Band gap: calculated and measured

Na2SrSnS4 (R3c). Calculations give 3.34 eV with DFT-HSE06 and 2.77 eV with DFT-r2SCAN. Experiment gives 3.12 eV (powder, optical absorption edge).

Cd4SiS6 (Cc). Calculations give 3.00 eV with mBJ, 2.60 eV with r²SCANh, 1.97 eV with DFT-r2SCAN, 1.32 eV with DFT (LDA) and 1.43 eV with DFT-PBEsol. In the lab it is 2.75 eV (monoclinic).

ScNbO4 (P2/c). Calculations give 4.90 eV with DFT-HSE06 and 3.80 eV with DFT-r2SCAN. Experiment gives 4.8 eV (monoclinic wolframite-type, powder, UV-vis diffuse reflectance).

orthorhombic PtSi. Calculations give 0.00 eV with DFT-PBEsol, 0.00 eV with DFT (LDA), 0.00 eV with PBEsol+SOC, 0.00 eV with DFT-r2SCAN and 0.00 eV with DFT-PBE. Experiment gives 0 eV (B31, a metal, no gap).

eta-MgZn2. Calculations give 0.00 eV with revTPSS, 0.00 eV with DFT-PBE, 0.00 eV with DFT (LDA), 0.00 eV with DFT-PBEsol and 0.00 eV with DFT-r2SCAN. In the lab it is 0 eV (metallic, no gap).

Bi3Re3O11 (Pn-3). Calculations give 0.00 eV with DFT-r2SCAN. In the lab it is 0 eV (KSbO3-type cubic, metallic, no gap).

UPdIn (P-62m). Calculations give 0.00 eV with BEEF-vdW, 0.00 eV with DFT-HSE06, 0.00 eV with DFT (LDA), 0.00 eV with DFT-PBEsol and 0.00 eV with DFT-r2SCAN. In the lab it is 0 eV (ZrNiAl type, a metal, no gap).

ilmenite TiSnO3. Calculations give 1.50 eV with DFT-r2SCAN, 2.53 eV with GW (G0W0@PBEsol), 1.08 eV with DFT-PBEsol, 1.15 eV with DFT-PBE and 1.92 eV with DFT-HSE06. Measurements give 1.82 eV (powder, diffuse reflectance).